Calculated properties

formula & symmetry & experiment & theory & remark & result \\
\hline
C40 VSi2 & - & - & r2SCANh & - & spin moment of V 0.41 μB \\
Al2Mg3Si3O12 & Ia-3d & C44 = 92 GPa (pyrope, single crystal, 298 K, adiabatic) & r2SCAN0 & - & elastic constant C33 318 GPa; elastic constant C44 97.6 GPa; elastic constant C66 97.6 GPa \\
β-MgMoO4 & C2/m & band gap = 4.97 eV (single crystal, optical absorption edge) & DFT (PBEsol) & - & theoretical least direct gap 3.75 eV \\
InSb2Se4Br & C2/m & a = 20.772, b = 4.002, c = 11.939 Å (293 K, X-ray diffraction, on the paper's own axes) & r2SCAN+rVV10 & - & lattice constant a 20.929 Å; lattice constant b 4.005 Å; lattice constant c 12.056 Å; cell angle β 118.65 degrees \\
Ga2BaSi2O8 & C2/c & - & PBE0 & - & theoretical least direct gap 6.75 eV \\
SnCoTi & F-43m & - & HSEsol & - & spin moment of Ti 0.15 μB; spin moment of Co 1.72 μB \\
AgNbO3 & Pbcm & a = 5.547, b = 5.604, c = 15.642 Å (polycrystal, 295 K, on the paper's own axes) & r2SCAN+D4 & - & lattice constant a 5.554 Å; lattice constant b 5.616 Å; lattice constant c 15.552 Å \\
KTA (KTiO5As) & - & - & DFT (PBE) & - & energy of formation -2.14 eV per atom \\
paraelectric SbSI & - & a = 8.49, b = 4.16, c = 10.1 Å (diffraction, on the paper's own axes) & BLYP & it relaxed far from the starting structure & lattice constant a 12.086 Å; lattice constant b 4.291 Å; lattice constant c 13.047 Å \\
SbAs & R3m & - & B3LYP & it relaxed far from the starting structure & theoretical least direct gap 2.57 eV \\
Heusler Ni2TiGa & Fm-3m & a = 5.88 Å (diffraction) & DFT (PBEsol) & - & lattice constant a 5.814 Å \\
MnNaF3 & Pnma & - & SCAN & - & spin moment of Mn 4.21 μB \\